{"compound": "strontium yttrate (SrY2O4)", "space_group": "Fd-3m, cubic", "method": "DFT-r2SCAN", "low-frequency dielectric constant": 13.0, "observed": "SrY2O4 (Pnma): static permittivity 15.4 (polycrystal, microwave measurement at 11 GHz)"}